potassium scandium oxide KScO<sub>2</sub> (space group R-3m) / G₀W₀@r²SCAN / calculated E<sub>g</sub> (G0W0) 6.31 eV
lutetium zinc gallium oxide LuZnGaO<sub>4</sub> (space group C2/m) / DFT-HSE06 / calculated band gap E<sub>g</sub> 4.03 eV
MgGe<sub>26</sub>Te<sub>27</sub> (space group Fm-3m) / HSEsol / net magnetization 0.00 μB per atom
zirconium gallium carbide Zr<sub>6</sub>GaC<sub>4</sub> (space group P6<sub>3</sub>/mmc) / DFT-r2SCAN / formation enthalpy -0.89 eV/atom
ZrGe2 (space group Cmcm) / DFT-r2SCAN / atomic volume 18.3 Å^3/atom [experiment: volume 17.78 Å³/atom (diffraction)]
scandium molybdenum oxide Sc<sub>6</sub>MoO<sub>12</sub> (space group R-3) / an optimally tuned hybrid (PBE-based) / tuned fraction of short-range exact exchange 26.3 % / WF spread Ω for the orbital used to tune the hybrid 1.11 Å²
intermetallic Tb<sub>2</sub>ZrAl<sub>9</sub> (110) (space group P4/mmm) / DFT-r2SCAN / E<sub>surf</sub> 1.36 J/m2
intermetallic SrRh<sub>4</sub>Bi<sub>12</sub> (110) (space group Im-3) / r²SCAN+rVV10 / E<sub>surf</sub> 0.86 J/m2
intermetallic CaCu<sub>3</sub>Ga<sub>2</sub> (11-21) (space group P6/mmm) / r²SCAN+rVV10 / electron work function 3.86 eV
ordered Hf<sub>0.5</sub>Zr<sub>0.5</sub>Rh (space group Cmcm) / r²SCAN, Reuss's bound at 300 K / r2SCAN-calculated K<sub>Reuss</sub> at 300 K 175.4 GPa
indium aluminum nitride InAl<sub>2</sub>N<sub>3</sub> (space group Cmc2<sub>1</sub>) / QSGW / calculated band gap E<sub>g</sub> 4.64 eV
barium magnesium oxide BaMgO<sub>2</sub> (space group P3<sub>1</sub>21), chlorine interstitial defect / r²SCAN, against HSE06's band edges / deepest defect energy level (above the VBM or below the CBM, whichever is closer) 1.56 eV / E<sub>A</sub> − E<sub>V</sub> 1.56 eV